First-principles data

Q: What does HSE06+D3 give for antimony trioxide (No. 56)?
A: The ΔE_f is -1.30 eV per atom.
In experiments on Sb2O3 (Pccn), the formation enthalpy is -165.4 kcal/mol (I, orthorhombic, 298 K).

Task: estimate the r2SCAN+U result for CdNiP2O7 (C2).
Answer: magnetic moment 0.00 μ_B/atom

Task: estimate the r²SCAN result for a (20-1)-oriented Mg3Ir2P2 surface (No. 12).
Answer: E_surf 0.63 J/m2

Task: estimate the r²SCAN result for Ta7Cr6 (No. 166).
Answer: theoretical density 13.23 g/cc, E_hull (compound itself excluded from the hull) 84 meV/atom, cohesive energy 5.82 eV per atom and electronic DOS g(E_F) 0.84 per eV per atom

Task: estimate the r²SCAN result for Mo5Ge3 (No. 140).
Answer: theoretical density 9.64 g/cc, E_hull (compound itself excluded from the hull) 47 meV/atom, cohesive energy 5.08 eV per atom and electronic DOS g(E_F) 0.53 per eV per atom

Task: estimate the a photodiode's simulation (drift-diffusion, with HSE06's gap and AMSET on r2SCAN's bands) result for beta-lithium beryllium silicate.
Answer: efficiency-bandwidth product 0.00 GHz

Q: What does G0W0@r2SCAN, with spin-orbit coupling where it matters, at 300 K give for ZrSnO3 (No. 148) (start: r²SCAN, carriers: holes)?
A: The valence-band density of states mass from G₀W₀ is 0.55 mₑ.

Q: What does r²SCAN give for HfSi2O6 (No. 15)?
A: The largest eigenvalue of κ_lat (r2SCAN, phonon BTE, T = 300 K) is 13.75 W m-1 K-1.

Task: estimate the G0W0@r2SCAN result for TlSn2Te3 (No. 164).
Answer: G0W0 band narrowing at the Fermi level (r2SCAN starting point) 0.00 %, occupied band width W_occ (G0W0 starting from r²SCAN) 7.83 eV and G_0W_0(r²SCAN) QP spectral weight Z at the Fermi energy 0.736

Task: estimate the phonons alone in r2SCAN, at 300 K result for YSc2O4 (No. 63).
Answer: electronic mean free path ℓ at T = 300 K from r²SCAN, with any spin–orbit coupling correction included 5.7 nm and intrinsic (phonon-limited) resistivity ρ at 300 K 56.85 micro-ohm cm

Task: estimate the r²SCAN result for Li7In2 (P-3m1).
Answer: bulk modulus B_0 24 GPa

Q: What does r2SCAN+rVV10 give for PKU-5 (Al4B6O15)?
A: The ΔE_f is -2.92 eV per atom.

Q: What does r²SCAN give for stannite silver zinc tin sulfide?
A: The λ (r2SCAN, 0.1 holes/atom) is 0.42, the Allen–Dynes log-average phonon frequency (0.1 holes/atom, r2SCAN) is 12.7 meV, the T_c (anisotropic, r2SCAN, 0.1 holes/atom) is 0.6 K and the r2SCAN superconducting transition temperature at a doping of 0.1 holes per atom is 0.6 K.

Q: What does r²SCAN give for LaIr2B2 (No. 70)?
A: The ΔE_f is -0.85 eV per atom.

Task: estimate the HSE06 with independent particles, at long wavelengths result for Rb3NaCr2O8 (No. 164).
Answer: static birefringence Δn (HSE06, IPA) 0.035 and static refractive index (HSE06, independent-particle approximation) 1.82

Q: What does r²SCAN give for GdScS3 (No. 62)?
A: The modulus of rigidity is 39 GPa and the Young's modulus of elasticity is 100 GPa.

Task: estimate the r2SCAN+U result for SrLaNiRuO6 (Pc).
Answer: magnetic moment 0.00 μ_B/atom

Q: What does r²SCAN give for CaLa2In3 (No. 123)?
A: The magnetic moment is 0.00 μ_B/atom.

Q: What does r²SCAN give for Sc2AsS (R-3m)?
A: The electron–phonon coupling constant times mean square phonon energy (r2SCAN, including any spin–orbit correction) is 208 meV² and the logarithmic average phonon frequency ω_log is 23.5 meV.

Q: What does r²SCAN give for Co5Al6 (No. 164)?
A: The ΔE_f is -0.45 eV per atom.

Q: What does r2SCAN+rVV10 give for Mg2Pb2AsP3 (No. 5)?
A: The magnetic moment is 0.00 μ_B/atom.

Q: What does r²SCAN give for the (010) surface of Ag2CdSiSe2S2 (Pc)?
A: The E_surf is 0.24 J/m2.

Q: What does r²SCAN give for ScTi2Cu4 (I4/mmm)?
A: The modulus of rigidity is 57 GPa and the Young's modulus of elasticity is 149 GPa.

Q: What does r2SCAN+rVV10 give for the (001) surface of Fe5Al6 (I4/mmm)?
A: The E_surf is 1.67 J/m2.

Q: What does r2SCAN0 give for Ca2Hf3O8 (No. 12)?
A: The ΔE_f is -3.67 eV per atom.

Q: What does r2SCAN+rVV10 give for Ca2Co4Ge3P (No. 99)?
A: The bulk modulus B_0 is 107 GPa.

Q: What does r²SCAN give for lithium trisilicate (No. 57)?
A: The volume per atom is 11.9 Å3/atom.
Experimentally, it has a volume of 11.95 Å³/atom (298 K, diffraction).

Q: What does r²SCAN give for MgBe2Se3 (No. 36)?
A: The theoretical density is 3.89 g/cc, the E_hull (compound itself excluded from the hull) is 34 meV/atom and the cohesive energy is 3.90 eV per atom.

Task: estimate the Boltzmann equation in the hybrid HSE06, with Ba's mass set to 207.2 result for scheelite-type BaMoO4 (I41/a) (temperature: 300, mass of: Ba, mass: 207.2).
Answer: off-diagonal share of the phonon thermal conductivity at 300 K in an HSE06 BTE calculation with the mass of one atomic species changed 10.54 %, four-phonon scattering fraction for heat-carrying phonons at 300 K (BTE, HSE06, one element's mass changed) 11.4 %, median mean free path for heat conduction at 300 K from the phonon Boltzmann equation with HSE06 and a modified mass for one element 13.3 nm, κ_lat(300 K) along the a axis from the BTE with HSE06 force constants and mass substitution on one element 2.05 W m-1 K-1, HSE06 phonon thermal conductivity in the b direction at 300 K from Boltzmann transport theory with one element's mass artificially altered 2.05 W m-1 K-1 and c-axis κ_L at 300 K (HSE06, phonon BTE, one element's mass modified) 1.73 W m-1 K-1

Q: What does r2SCAN+rVV10 give for Na3Ag4Sb4 (Immm)?
A: The magnetic moment is 0.00 μ_B/atom.

Q: What does r²SCAN give for a (001)-oriented Sr3GeBr2 surface (No. 12) (remark: may be polar)?
A: The E_surf is 0.46 J/m2.

Task: estimate the a learned potential result for chalcopyrite zinc germanium phosphide (pair: Ge Zn).
Answer: minimum ΔE_swap for one atom pair (MLIP energies and geometries, no DFT relaxation) 1.29 eV and MLIP energy of the most stable alternative ordering relative to the crystal (smallest cells, or any cell if clearly below the crystal, relaxed with the MLIP but not DFT) 32 meV/atom